Calculated properties

MACE-MPA-0 (machine-learned potential) run on IrMoRu5W (C2) finished: mean atomic volume = 14.5 Å^3/atom
MACE-MPA-0 (machine-learned potential) run on MoTa2W5 (Pm) finished: formation enthalpy = -0.08 eV/atom
HSE06 hybrid DFT run on Ag4Cl5Cu (R3m) finished: calculated lowest direct bandgap = 2.055 eV
GGA-PBEsol run on CdF8Mg3 (Cmmm) finished: calculated bandgap = 4.82 eV
r2SCAN meta-GGA run on TaW5 (C2/m) finished: DOS within ~0.2 eV of EF = 0.346 states/eV per atom, Hill-averaged shear modulus GH = 143.6 GPa, modulus of elasticity (Hill average) = 371.6 GPa, polycrystalline Poisson's ratio ν (Hill average) = 0.294, polycrystalline P-wave velocity = 5.114 km s⁻¹, S-wave velocity of the polycrystalline material = 2.763 km s⁻¹
MACE-MPA-0 (machine-learned potential) run on Na2O4S-III finished: mean atomic volume = 13.2 Å^3/atom [measured: volume 12.57 Å³/atom (diffraction)]
GGA-PBEsol run on CaSiH6 (R-3) finished: CBM effective mass = 0.39 m₀
rVV10 run on Hf5PbSe8 (C2/m) finished: formation enthalpy = -0.94 eV/atom
GGA-PBEsol run on Y2Pt6B (Fm-3m) (remark: doubtful: the cell is unstable against strain in DFT) finished: elastic stiffness coefficient c11 = 230.5 GPa, elastic stiffness coefficient c12 = 183.1 GPa, elastic stiffness coefficient c44 = -66.04 GPa
GGA-PBEsol run on B3C2Gd2 (Cmmm) finished: a = 3.383 Å, b-axis lattice constant = 13.65 Å, length of lattice vector c = 3.665 Å, crystallographic density Dx = 7.280 g/cm3, average nearest-neighbor distance ⟨dNN⟩ = 1.777 Å, shortest C–neighbor distance in the first coordination shell = 1.440 Å
r2SCAN meta-GGA run on CrMn2Pd (Fm-3m), at the lattice parameters of CrMn2Ni (remark: doubtful) finished: maximum atom-resolved spin moment = 3.757 Bohr magnetons
r²SCAN+rVV10 run on HfSe4Ta (P-3m1) finished: a = 3.625 Å, length of lattice vector c = 24.91 Å, crystallographic density Dx = 7.911 g/cm3, average nearest-neighbor distance ⟨dNN⟩ = 2.630 Å
SCAN0 run on Ag2S4SiZn (Pc), -1.5% [010] uniaxial strain finished: calculated lowest direct bandgap = 3.991 eV [measured: unstrained Ag2S4SiZn (Pc): optical gap 3.28 eV]
WC run on CuMn2Se4 (Fd-3m), spin arrangement: tetrahedral finished: net magnetization = 0.00 μ_B/atom
rev-vdW-DF2 run on Ba2IrO4 (I4/mmm), (001) plane strained biaxially by -1% finished: mean atomic volume = 15.5 Å^3/atom
vdW-DF-cx run on Ag2AsPd2Sb (P4mm) finished: DOS within ~0.2 eV of EF = 0.380 states/eV per atom